Calculated properties

| formula | symmetry | theory | result | experiment |
|---|---|---|---|---|
| Tl₂Te | No. 15 | optB86b-vdW | ΔHf -0.28 eV atom⁻¹ | formation enthalpy -80.3 kJ/mol (298 K) |
| LuCo3B2 | P6/mmm | revPBE | site-resolved spin magnetic moment of Co 0.00 μB | - |
| GdAgGe | P-62m | rev-vdW-DF2 | ΔHf -0.68 eV atom⁻¹ | - |
| Ga₄SnSe₇ | No. 7 | optB86b-vdW | lattice parameter a 7.631 Å; unit cell dimension b 6.709 Å; c 13.112 Å; ∠(a, c) 107.02 deg | a = 7.577, b = 6.666, c = 13.023 Å (293 K, X-ray diffraction, on the paper's own axes) |
| CrS | C2/c | r2SCAN meta-GGA | lattice parameter a 3.812 Å; unit cell dimension b 5.896 Å; c 6.064 Å; ∠(a, c) 100.96 deg | - |
| chalcanthite (CuSO₄·5H₂O) | - | r2SCAN meta-GGA | lattice parameter a 5.960 Å; unit cell dimension b 6.029 Å; c 10.685 Å; interaxial angle alpha 77.45 deg; ∠(a, c) 82.33 deg; unit-cell parameter γ 72.85 deg | a = 5.968, b = 6.096, c = 10.637 Å (single crystal, 100 K, single-crystal X-ray diffraction, on the paper's own axes) |
| Ba₂YGaTe₅ | No. 36 | r2SCAN meta-GGA | ΔHf -1.55 eV atom⁻¹ | - |
| Ba₂GdNbO₆ | No. 87 | B3LYP | V/N 15.7 Å^3/atom | volume 15.33 Å³/atom (diffraction) |